Calculated properties

In₄BAsSb₄ (R-3m) by DFT-r2SCAN => volume 24.7 Å³ per atom
NiNb₂O₆ (P4₂/mnm) by SevenNet-l3i5 (machine-learned potential) => volume 11.8 Å³ per atom [observed: NiNb2O6 (Pbcn): volume = 11.09 Å³/atom (diffraction)]
FeCo₂Pt (C2/m) by EAM (force field) => volume 11.5 Å³ per atom
Y₃AlN₄ (P3m1) by PET-OMat-S (machine-learned potential) => volume 16.4 Å³ per atom
MgSnO2 (P4mm) by rev-vdW-DF2 => volume 18.0 Å³ per atom
TaRuO₄ (P2₁/c) by MACE-MPA-0 (machine-learned potential) => volume 10.6 Å³ per atom
Cu₂Sb₃Sn (Amm2), at p = 1.5 GPa by DFT-PBEsol => volume 21.1 Å³ per atom
InBP₂ (P3m1) by DFT-PBEsol => volume 17.7 Å³ per atom
Ta₂O₅ (Pmmn) by SevenNet-l3i5+D3(BJ) (machine-learned potential) => volume 14.0 Å³ per atom [observed: Ta2O5 (Pmmm): volume = 12.73 Å³/atom (diffraction)]
PdNiSi₂ (Pmc2₁), under uniaxial strain of -2.4% in the [100] direction by PET-MAD-S 1.6 (machine-learned potential) => volume 13.2 Å³ per atom
ilmenite-type MgSnO₃, at p = 5 GPa by rigid-ion Morse (force field) => volume 11.1 Å³ per atom
Hg₂STe (Cm) by PET-OMat-S (machine-learned potential) => volume 31.8 Å³ per atom